Within PBEsol, Ta2NbN3 (R32) (+1.6% biaxial strain in the (10-10) plane) (remark: without LO-TO splitting) is found to have a top zone-centre optical mode of 570 cm⁻¹. Within MACE-MPA-0 (machine-learned potential), ordered Ba0.5Sr0.5RuO3 (Amm2, No. 38) (remark: without LO-TO splitting) is found to have a top zone-centre optical mode of 526 cm⁻¹. Within rev-vdW-DF2, NbWSe3Te (P3m1, No. 156) ((0001) plane strained biaxially by -2%) is found to have an out-of-plane strain normal to (0001) of 0.958 %. Be3CaO4 (I-42m, No. 121) was studied in r2SCAN+rVV10, where its formation energy equals -2.78 eV per atom. Within PET-OMat-S (machine-learned potential), ordered PbS0.4Se0.6 (R-3m, No. 166) is found to have a B_0 of 47 GPa. GaInBN3 (P3m1, No. 156) was studied in MACE-MPA-0 (machine-learned potential), where its lowest zone-centre optic mode frequency (negative when imaginary) equals 59.80 cm⁻¹. Ti2Si3C5 (P3m1) was studied in PBEsol, where its formation energy equals -0.16 eV per atom. Within MACE-MPA-0 (machine-learned potential), NaYZr2O6 (Fm-3m, No. 225) is found to have a B_0 of 167 GPa. Within RPBE, cassiterite (SnO2) ((001) plane strained biaxially by -1.5%) (remark: without LO-TO splitting) is found to have a top zone-centre optical mode of 725 cm⁻¹. Experimentally, unstrained SnO2 (rutile (cassiterite), P42/mnm) has a highest zone-centre phonon of 773 cm⁻¹ (Raman). Within RPBE, CsCl-type CuZr (remark: doubtful) is found to have a magnetic moment of 0.00 μ_B/atom. Fe2CoNi (P-6m2) was studied in PET-OMat-S (machine-learned potential), where its formation energy equals 0.04 eV per atom. hexagonal close-packed Rh (-0.5% [0001] uniaxial strain) was studied in PET-OMAD-S (machine-learned potential), where its volume per atom equals 13.5 Å³/atom. In experiments on unstrained Rh (Fm-3m), the volume is 13.75 Å³/atom (diffraction). Within PBE, WVO4 (Cmmm, No. 65) (+2.4% [100] uniaxial strain) is found to have a DOS near E_F (about ±0.2 eV) of 0.437 states/eV per atom, a DOS spin polarization near E_F of 51.28 %, a largest on-site spin moment of 1.660 μ_B, a total energy per atom referenced to zero strain of 9.349 meV atom⁻¹ and a uniaxial tensile stress (negative in compression) of 11.75 GPa. WTi2SnS8 (C2/m, No. 12) was studied in PBE, where its B_0 equals 37 GPa. HgInGaSe4 (Aem2) (at 2 GPa) was studied in HSE06@PBE, where its computed bandgap equals 1.10 eV. Within LDA, BaCdAsF (P4/nmm, No. 129) (+2% [001] uniaxial strain) is found to have an average electron effective mass of 0.24 m0. ordered Ba0.5Sr0.5HfO3 (Fm-3m, No. 225) was studied in PBEsol, where its average electron effective mass equals 0.45 m0. Cu3Sn (P63/mmc, No. 194) (ε = +3% along [1-100], all other strain components zero) was studied in PBEsol, where its DOS near E_F (about ±0.2 eV) equals 0.285 states/eV per atom and its uniaxial tensile stress (negative in compression) equals 4.226 GPa. Within rSCAN, ordered Cd0.8Hg0.2S0.4Te0.6 (Cm, No. 8) ((100) plane strained biaxially by +2%) is found to have a computed bandgap of 0.49 eV. NaScF4 (P-6, No. 174) ((11-20) plane strained biaxially by +1%) was studied in PET-OMat-S (machine-learned potential), where its total energy per atom referenced to zero strain equals 0.871 meV atom⁻¹ and its ⟨σ_∥⟩ (tension positive) equals 1.248 GPa. Within SevenNet-l3i5 (machine-learned potential), ScBN2 (R3m, No. 160) is found to have an elastic tensor component C11 of 203.1 GPa, an elastic tensor component C12 of 172.1 GPa, an elastic tensor component C13 of 103.6 GPa, an elastic tensor component C33 of 386.0 GPa and an elastic tensor component C44 of -102.0 GPa. Within LDA, a sheet of NbMoS4 (+3% uniaxial strain in its plane, at right angles to a shortest lattice vector, other dimensions held) is found to have a DOS near E_F (about ±0.2 eV) of 0.469 states/eV per atom. A 2D form of ordered InSe0.5S0.5 (biaxially strained in plane by +1.2%) was studied in PBEsol (remark: doubtful), where its VBM depth below vacuum equals 6.24 eV. Within MACE-MPA-0 (machine-learned potential), ordered Cd0.5Zn0.5Sn2O5 (Amm2, No. 38) is found to have a lowest zone-centre optic mode frequency (negative when imaginary) of 67.22 cm⁻¹.